Simulation summary

As measured, W (Im-3m) has a longitudinal speed of sound of 5200 m/s (typical value), a transverse speed of sound of 2890 m/s (298 K, annealed) and a Debye temperature of 383 K (compiled low-temperature limit).
Task: estimate the r²SCAN result for bcc tungsten.
Answer: longitudinal sound speed 5.30 km/s, transverse sound speed cT 2.91 km/s and Debye temperature 384 K

In experiments on Mo2BC (Cmcm), the Debye temperature is 529 K (orthorhombic, polycrystal, calorimetric, computed per mole of Mo atoms, not per all atoms).
Q: What does LAK give for Mo2BC (molybdenum borocarbide) (Cmcm, #63)?
A: The longitudinal sound speed is 8.18 km/s, the transverse sound speed cT is 4.70 km/s and the Debye temperature is 708 K.

As measured, NdGaO3 (Pnma) has a Debye temperature of 514.2 K (77 K, from elastic constants, ultrasonic elastic constants).
Task: estimate the LDA result for NdGaO3 (Pnma).
Answer: longitudinal sound speed 6.33 km/s, transverse sound speed cT 3.35 km/s and Debye temperature 497 K

Measurements on Ag (Fm-3m) find a longitudinal speed of sound of 3640 m/s, a transverse speed of sound of 1.61 km/s (isotropic) and a Debye temperature of 225 K (bulk).
Q: What does optB88-vdW give for 3C-elemental silver?
A: The longitudinal sound speed is 3.63 km/s, the transverse sound speed cT is 1.63 km/s and the Debye temperature is 208 K.

Measurements on C2LuNi (monoclinic CDW superstructure, Cm) find a Debye temperature of 500 K (single crystal, calorimetric, low temperature specific heat).
Q: What does vdW-DF2 give for C2LuNi (Amm2, #38)?
A: The longitudinal sound speed is 5.30 km/s, the transverse sound speed cT is 3.02 km/s and the Debye temperature is 426 K.

When FeSi (P213) is measured, the Debye temperature is 690 K (from elastic constants, ultrasonic elastic constants).
Task: estimate the optB88-vdW result for B20 iron monosilicide.
Answer: longitudinal sound speed 7.82 km/s, transverse sound speed cT 4.61 km/s and Debye temperature 681 K

Measurements on LuH2 (Fm-3m) find a Debye temperature of 361 K.
Q: What does OFR2 give for cubic lutetium dihydride?
A: The longitudinal sound speed is 4.40 km/s, the transverse sound speed cT is 2.62 km/s and the Debye temperature is 394 K.

Experimentally, V2O3 (R-3c) has a longitudinal speed of sound of 7.517 km/s (α-Al2O3 type (trigonal), single crystal, 273 K, Hill average, ultrasonic pulse), a transverse speed of sound of 4.058 km/s (α-Al2O3 type (trigonal), single crystal, 273 K, Hill average, ultrasonic pulse) and a Debye temperature of 621.3 K (α-Al2O3 type (trigonal), single crystal, 273 K, from elastic constants, from Hill average moduli, ultrasonic pulse).
Q: What does optB86b-vdW give for corundum-type V2O3 (R-3c)?
A: The longitudinal sound speed is 8.20 km/s, the transverse sound speed cT is 4.36 km/s and the Debye temperature is 675 K.

Task: estimate the revTPSS result for orthorhombic copper(II) telluride.
Answer: longitudinal sound speed 2.64 km/s, transverse sound speed cT 1.58 km/s and Debye temperature 178 K

When YB6 (Pm-3m) is measured, the Debye temperature is 706 K (CaB6-type cubic, single crystal, calorimetric, low-temperature specific heat).
Task: estimate the PBEsol result for YB6 (yttrium hexaboride) (Pm-3m, #221).
Answer: longitudinal sound speed 8.65 km/s, transverse sound speed cT 4.55 km/s and Debye temperature 634 K

Measurements on GdRh (Pm-3m) find a Debye temperature of 198 K (CsCl type, polycrystal, calorimetric, heat pulse calorimetry).
Task: estimate the PBEsol result for CsCl-type GdRh.
Answer: longitudinal sound speed 3.73 km/s, transverse sound speed cT 1.56 km/s and Debye temperature 194 K

Measurements on Pt (Fm-3m) find a longitudinal speed of sound of 4.08 km/s (polycrystal), a transverse speed of sound of 1.747 km/s (cubic, 0 K) and a Debye temperature of 229 K (calorimetric, low-temperature limit).
Task: estimate the optB88-vdW result for fcc platinum.
Answer: longitudinal sound speed 3.87 km/s, transverse sound speed cT 1.51 km/s and Debye temperature 203 K

Experimentally, FeCr2S4 (Fd-3m) has a Debye temperature of 250 K (cubic spinel, Moessbauer Debye temperature, Moessbauer spectroscopy).
Q: What does rev-vdW-DF2 give for daubréelite (iron chromium sulfide)?
A: The longitudinal sound speed is 5.83 km/s, the transverse sound speed cT is 3.12 km/s and the Debye temperature is 404 K.

Measurements on ZrC (Fm-3m) find a longitudinal speed of sound of 8.24 km/s (298 K) and a Debye temperature of 649 K (calorimetric, per gram-atom basis, average or preferred value, low-temperature heat capacity).
Task: estimate the revPBE result for cubic zirconium monocarbide.
Answer: longitudinal sound speed 8.11 km/s, transverse sound speed cT 4.94 km/s and Debye temperature 687 K

In experiments on FeSe (P4/nmm), the Debye temperature is 200 K (roughly, from the speeds of sound, on a single crystal).
Task: estimate the r²SCAN result for β-FeSe (P4/nmm).
Answer: longitudinal sound speed 2.74 km/s, transverse sound speed cT 1.66 km/s and Debye temperature 171 K

In the lab, AgGaS2 (I-42d) shows a Debye temperature of 255 K (single crystal).
Q: What does PBEsol give for tetragonal AGS?
A: The longitudinal sound speed is 4.61 km/s, the transverse sound speed cT is 2.14 km/s and the Debye temperature is 258 K.

As measured, GaAs (F-43m) has a longitudinal speed of sound of 5.15 km/s (acoustic velocity for backward Brillouin scattering), a transverse speed of sound of 3.35 km/s (300 K) and a Debye temperature of 344 K (0 K).
Q: What does r²SCAN+rVV10 give for zinc-blende gallium(III) arsenide (F-43m, #216)?
A: The longitudinal sound speed is 5.10 km/s, the transverse sound speed cT is 2.99 km/s and the Debye temperature is 348 K.

Task: estimate the optB88-vdW result for rhombohedral nickel subsulphide.
Answer: longitudinal sound speed 5.81 km/s, transverse sound speed cT 3.03 km/s and Debye temperature 422 K

As measured, CsCl (Pm-3m) has a longitudinal speed of sound of 2.839 km/s (CsCl structure, polycrystal, derived from elastic constants and density, VRH average), a transverse speed of sound of 1.585 km/s (CsCl structure, polycrystal, derived from elastic constants and density, VRH average) and a Debye temperature of 175 K (from measurements near half the Debye temperature).
Task: estimate the rVV10 result for alpha-cesium chloride.
Answer: longitudinal sound speed 3.06 km/s, transverse sound speed cT 1.73 km/s and Debye temperature 176 K

Experiment gives CdSnP2 (I-42d) a Debye temperature of 264 K (chalcopyrite).
Q: What does SCAN give for chalcopyrite cadmium tin phosphide (I-42d, #122)?
A: The longitudinal sound speed is 4.76 km/s, the transverse sound speed cT is 2.59 km/s and the Debye temperature is 290 K.

Measurements on Ti2O3 (R-3c) find a longitudinal speed of sound of 8.523 km/s (α-Al2O3 type, 300 K, Hill average of single-crystal constants, ultrasonic pulse), a transverse speed of sound of 4.529 km/s (α-Al2O3 type, 300 K, Hill average of single-crystal constants, ultrasonic pulse) and a Debye temperature of 674 K (corundum, calorimetric).
Q: What does rev-vdW-DF2 give for corundum-type titanium sesquioxide?
A: The longitudinal sound speed is 8.61 km/s, the transverse sound speed cT is 4.38 km/s and the Debye temperature is 671 K.

Experiment gives Ca2CuO3 (Immm) a Debye temperature of 513 K (polycrystal, calorimetric, heat capacity fit).
Q: What does vdW-DF3-opt2 give for Ca2CuO3 (dicalcium cuprate) (Immm, #71)?
A: The longitudinal sound speed is 7.02 km/s, the transverse sound speed cT is 3.98 km/s and the Debye temperature is 558 K.

In experiments on Si3N4 (Fd-3m), the longitudinal speed of sound is 12.55 km/s (cubic spinel (gamma), ceramic, Brillouin scattering) and the transverse speed of sound is 7.84 km/s (cubic spinel (gamma), ceramic, Brillouin scattering). In experiments on Si3N4 (phase not stated), the Debye temperature is 1248 K.
Q: What does r²SCAN+D4 give for γ-silicon nitride (Fd-3m, #227)?
A: The longitudinal sound speed is 13.1 km/s, the transverse sound speed cT is 8.27 km/s and the Debye temperature is 1330 K.

In experiments on Mn2SiO4 (Pnma), the longitudinal speed of sound is 6.988 km/s (olivine, single crystal, 298 K, Hill average of single-crystal constants, resonance), the transverse speed of sound is 3.636 km/s (olivine, single crystal, 298 K, Hill average of single-crystal constants, resonance) and the Debye temperature is 533 K (single crystal, from elastic constants, mean sound speed from measured single-crystal elastic constants).
Task: estimate the optB86b-vdW result for tephroite (manganese(II) orthosilicate).
Answer: longitudinal sound speed 6.60 km/s, transverse sound speed cT 3.25 km/s and Debye temperature 478 K

As measured, AlCNb2 (P63/mmc) has a longitudinal speed of sound of 7.12 km/s (by ultrasonic pulse echo, on a polycrystal), a transverse speed of sound of 4.306 km/s (polycrystal, ultrasonic speeds of sound) and a Debye temperature of 540 K (211 MAX phase, calorimetric).
Task: estimate the r²SCAN+D4 result for AlCNb2 MAX phase (P63/mmc, #194).
Answer: longitudinal sound speed 7.37 km/s, transverse sound speed cT 4.34 km/s and Debye temperature 586 K

When Sb2Te3 (R-3m) is measured, the longitudinal speed of sound is 2900 m/s (bulk reference value), the transverse speed of sound is 1.75 km/s (polycrystal, 300 K, resonant ultrasound) and the Debye temperature is 162 K.
Task: estimate the rev-vdW-DF2 result for alpha-antimony tritelluride.
Answer: longitudinal sound speed 3.17 km/s, transverse sound speed cT 1.86 km/s and Debye temperature 184 K

As measured, C2NiY (Cm) has a Debye temperature of 620 K (polycrystal, calorimetric, relaxation calorimetry).
Task: estimate the r²SCAN+rVV10 result for C2NiY (Amm2, #38).
Answer: longitudinal sound speed 7.27 km/s, transverse sound speed cT 4.25 km/s and Debye temperature 607 K

When FeSi2 (Cmce) is measured, the Debye temperature is 618 K (β, powder, 300 to 850 K, from temperature dependence of Mössbauer absorption area, Mössbauer f-factor).
Task: estimate the revTPSS result for orthorhombic iron disilicide.
Answer: longitudinal sound speed 8.73 km/s, transverse sound speed cT 5.26 km/s and Debye temperature 754 K

Experimentally, Ir (Fm-3m) has a longitudinal speed of sound of 5380 m/s, or 5.38 km/s (fcc, 293 K), a transverse speed of sound of 3050 m/s, or 3.05 km/s (fcc) and a Debye temperature of 420 K (calorimetric, fit of specific heat).
Task: estimate the revPBE+D3 result for fcc iridium (Fm-3m, #225).
Answer: longitudinal sound speed 5.63 km/s, transverse sound speed cT 3.32 km/s and Debye temperature 453 K

Measurements on FeGe (P213) find a Debye temperature of 390 K (cubic B20, single crystal, calorimetric, low-temperature specific heat).
Task: estimate the BLYP result for B20 iron germanide.
Answer: longitudinal sound speed 4.83 km/s, transverse sound speed cT 2.62 km/s and Debye temperature 362 K

Experiment gives CsO6Os2 (Fd-3m) a Debye temperature of 232 K (β-pyrochlore).
Task: estimate the LAK result for CsO6Os2 (Fd-3m, #227).
Answer: longitudinal sound speed 5.79 km/s, transverse sound speed cT 3.36 km/s and Debye temperature 451 K

Experimentally, Tc (P63/mmc) has a longitudinal speed of sound of 6220 m/s (hcp, polycrystal, 298 K), a transverse speed of sound of 3270 m/s (hcp, polycrystal, 298 K) and a Debye temperature of 411 K (A3).
Q: What does PBE give for hexagonal close-packed technetium?
A: The longitudinal sound speed is 6.52 km/s, the transverse sound speed cT is 3.46 km/s and the Debye temperature is 472 K.